Simulation summary

Within PET-OMat-S (machine-learned potential), Cu3Au-type Pt3Sn is found to have an E_form of -0.38 eV/atom. Experimentally, it has a formation enthalpy of -200 kJ/mol (give or take 0.022, at 298 K, by direct calorimetry).
Within SevenNet-l3i5 (machine-learned potential), NbO3Pb (space group I4/m, no. 87) (remark: doubtful: it relaxed to a cell whose proportions differ from the given one's by over 8%) is found to have an E_form of -1.89 eV/atom.
Al2CoNi (space group P3m1, no. 156) was studied in MACE-MPA-0 (machine-learned potential), where its E_form equals -0.14 eV/atom.
C2GaNb (space group P6_3mc, no. 186) was studied in DFT-r2SCAN, where its E_form equals 0.19 eV/atom.
Within DFT-PBE, PtAu7 (space group Fm-3m) is found to have an E_form of 0.01 eV/atom.
Within optB88-vdW, ReS3SeW (space group P3m1, no. 156) (remark: doubtful: it includes the strain energy of another functional's geometry) is found to have an E_form of -0.57 eV/atom.
GeO6Ti2Zn (space group R3, no. 146) was studied in DFT-PBE, where its E_form equals -2.24 eV/atom.
Within DFT-PBE, BCoHf (space group P-62m, no. 189) (remark: doubtful: it includes the strain energy of another functional's geometry) is found to have an E_form of -0.66 eV/atom.